Calculated properties

Co6HfSiGe5 (#183)
functional: DFT (PBEsol)
cell volume per atom: 12.5 A^3/atom

4H-Ge (P63/mmc)
functional: DFT (PBE)
cell volume per atom: 23.9 A^3/atom
experiment: Ge (Fd-3m): volume 22.64 Å³/atom (298 K, diffraction)

PdPtNi2O4 (#12), ε_biax = -1.2% in the (100) plane
functional: DFT-LDA
cell volume per atom: 10.0 A^3/atom

Mn2RuPtP2 (#31)
functional: DFT (PBEsol)
cell volume per atom: 13.1 A^3/atom

NaCsClI (#123)
functional: r2SCAN+D3(BJ)
cell volume per atom: 43.5 A^3/atom

cubic perovskite LaNiO3
functional: MACE-MPA-0 (machine-learned potential)
cell volume per atom: 11.7 A^3/atom
experiment: LaNiO3 (R-3c): volume 11.25 Å³/atom (diffraction)

sodium ferrite (#12)
functional: r2SCAN+rVV10
remark: doubtful
cell volume per atom: 10.4 A^3/atom
experiment: NaFeO2 (Pna21): volume 13.60 Å³/atom (diffraction)

delta-niobium nitride
functional: PET-MAD-S 1.6 (machine-learned potential)
cell volume per atom: 10.8 A^3/atom
experiment: volume 10.57 Å³/atom (diffraction)

ordered Sn0.75Ge0.25O (#4)
functional: rev-vdW-DF2
cell volume per atom: 18.2 A^3/atom

LaLuO3 (P3m1), at 8 GPa
functional: PET-OMat-S (machine-learned potential)
cell volume per atom: 13.8 A^3/atom

cesium silver antimony iodide (#123), ε_biax = +3.6% in the (100) plane
functional: LAK
cell volume per atom: 48.7 A^3/atom

In4N3P (#25)
functional: GFN1-xTB (tight binding)
cell volume per atom: 19.5 A^3/atom

NaBiS2 (R-3m), +2% uniaxial strain along [11-20]
functional: DFT (PBEsol)
cell volume per atom: 23.7 A^3/atom

NaPt4Sb2 (R-3m)
functional: r2SCAN meta-GGA
cell volume per atom: 20.0 A^3/atom

SrPbNb2O6 (#123)
functional: DFT (PBEsol)
cell volume per atom: 13.1 A^3/atom

ordered Zr0.5Ti0.5Si (#26)
functional: DFT (PBEsol)
cell volume per atom: 16.0 A^3/atom

IrWO5 (Amm2)
functional: PET-OMat-S (machine-learned potential)
cell volume per atom: 13.6 A^3/atom

KNiPS4 (P42/mnm)
functional: DFT (PBEsol)
cell volume per atom: 26.1 A^3/atom

BaCaTi2O6 (Fm-3m)
functional: MACE-MPA-0 (machine-learned potential)
cell volume per atom: 12.5 A^3/atom

MnNiAl (#194)
functional: DFT (PBE)
cell volume per atom: 12.7 A^3/atom

SnGe4SeTe4 (#8), ε_biax = -1% in the (010) plane
functional: r2SCAN meta-GGA
cell volume per atom: 27.7 A^3/atom

GdGa3O6 (#8)
functional: DFT (PBEsol)
cell volume per atom: 12.1 A^3/atom

alpha-tantalum
functional: revPBE
cell volume per atom: 18.6 A^3/atom
experiment: volume 18.06 Å³/atom (diffraction)

pyrite-type silicon diphosphide (#205)
functional: PBE+D3(BJ)
cell volume per atom: 15.2 A^3/atom
experiment: volume 15.28 Å³/atom (diffraction)

MoTaN2 (#58)
functional: DFT (PBE)
cell volume per atom: 10.5 A^3/atom

ordered Mg0.375Zn0.625O (#6), ε_biax = +1% in the (001) plane
functional: PET-MAD-S 1.6 (machine-learned potential)
cell volume per atom: 12.4 A^3/atom

Fe3ZnMn4O12 (#148)
functional: PBE+U
cell volume per atom: 10.5 A^3/atom

Tl6VNbO8 (#38), ε_biax = -0.8% in the (001) plane
functional: DFT (PBE)
cell volume per atom: 21.7 A^3/atom

Bi2Te (#164)
functional: DFT-LDA
cell volume per atom: 33.0 A^3/atom

In2GeSiO7 (Cm), +1% biaxial strain in the (001) plane
functional: DFT (PBEsol)
cell volume per atom: 12.5 A^3/atom

Mg2Zn2S2SeTe (#1), ε_biax = -3% in the (001) plane
functional: DFT (PBE)
cell volume per atom: 24.1 A^3/atom

SnGe3 (P-4m2), Pmm2 order
functional: PET-OMat-S (machine-learned potential)
cell volume per atom: 27.0 A^3/atom